Calculated properties

At the r²SCAN level, CuP₂ (P2₁/c) shows a lowest zone-centre optic mode frequency (negative when imaginary) of 88.47 cm⁻¹.
According to PET-OMat-S+D3(BJ) (machine-learned potential), InAlN₂ (P3m1) has a volume of 13 A^3/atom.
According to PET-MAD-S 1.6 (machine-learned potential), BaNiSnTe₄ (I4̄) has a volume of 31 A^3/atom.
According to PET-OMAD-S (machine-learned potential), fluorite CaF₂ (-1.5% uniaxial strain along [110]) has a lowest zone-centre optic mode frequency (negative when imaginary) of 243.2 cm⁻¹.
Experiment gives PtFe (P4/mmm) an ordered moment of 2.8 μB (for Fe). According to GGA-PBEsol, PtFe (R3̄m) (remark: not the ground state) has an electronic density of states near the Fermi level (within about 0.4 eV) of 1.208 states/eV per atom and a maximum site-projected spin moment of 2.484 Bohr magnetons.
At the PET-OMat-S (machine-learned potential) level, WZ InP shows a lowest zone-centre optic mode frequency (negative when imaginary) of 52.82 cm⁻¹.
At the GGA-PBE level, ScInSiGeO₇ (C2) (C2 order with 100% unlike pairs) shows a volume of 13 A^3/atom.
At the GGA-PBE level, Ge₂SiN₄ (P2₁/m) (+3% uniaxial strain along [001]) shows a uniaxial stress (+ tensile, − compressive) of 7.110 GPa.
In experiments on Mn (I-43m), the bulk modulus is 118 GPa (293 K). According to LDA, Mn (Im-3m) has a bulk modulus K of 330 GPa.
At the rev-vdW-DF2 level, TiReTe4 (P-6m2) (at 1.5 GPa) shows a volume of 25 A^3/atom.
At the LAK level, Sn₂CGe (P3m1) shows an E_f of 0.7 eV atom⁻¹.
According to HSE06@PBE, AlTaO₄ (P2/c) has a calculated minimum direct energy gap of 5.694 eV.
According to GGA-PBEsol, Li₂Br₃ (R3̄c) has an E_f of -1.2 eV atom⁻¹.
According to r2SCAN+D3(BJ), MoSTe (R3m) (-1% uniaxial strain along [1-100]) has a calculated Eg of 0.6 eV.
Measurements on SiO2 (amorphous) find an electron mass of 0.5 m_e (film, tunnelling effective mass, thermally grown thin oxide, Fowler-Nordheim tunnelling). At the GGA-PBEsol level, SiO₂ (P1) (-2% biaxial strain in the (001) plane) shows a CBM effective mass of 0.58 m₀.
According to LDA, Cs₂Cd₂Br₃F₃ (R3̄m) has a volume of 24 A^3/atom.
According to GGA-PBEsol, InGaSb₂ (P3m1) (on the lattice of InAlSb2) has a mean nearest-neighbour (NN) spacing of 2.709 Å and an average nearest-neighbor distance at the 4-coordinate Ga site of 2.700 Å.
According to PBE+D3(BJ), W₂S₃Se (Cm) (at 3 GPa) (remark: doubtful) has a CBM effective mass of 0.46 m₀.
At the LDA level, cubic GeSe shows a longitudinal sound velocity vl (polycrystalline) of 4.869 km s⁻¹, a S-wave velocity of the polycrystalline material of 2.998 km s⁻¹ and a Debye characteristic temperature from elastic data of 356.8 K.
According to MACE-MPA-0 (machine-learned potential), an ultrathin sheet of SnSeTe (remark: without LO-TO splitting) has a highest-frequency Γ mode without LO–TO splitting of 193 cm⁻¹.
According to GGA-PBEsol, CdHgZnSe3 (P3m1) has a volume of 27 A^3/atom.
According to LDA, LiPt₄Au₂Cd (Pmmm) (+1.2% biaxial strain in the (001) plane) has an electronic density of states near the Fermi level (within about 0.2 eV) of 0.506 states/eV per atom, a strain energy of 2.759 meV atom⁻¹ and a mean in-plane stress σ∥ (positive = tensile) of 2.417 GPa.
At the LDA level, Fe₂Ni₄GeSi (P4/mmm) (-1% biaxial strain in the (001) plane) shows an a-axis length of 3.466 Å, a length of lattice vector c of 7.022 Å, a mass density of 8.804 g/cm³, a mean nearest-neighbour (NN) spacing of 2.440 Å, a shortest center-to-vertex distance in the Fe coordination polyhedron of 2.437 Å and a maximum first-shell bond length around iron of 2.497 Å.
At the LDA level, Na₂PbPBr (Cmmm) shows a calculated Eg of 0.0 eV.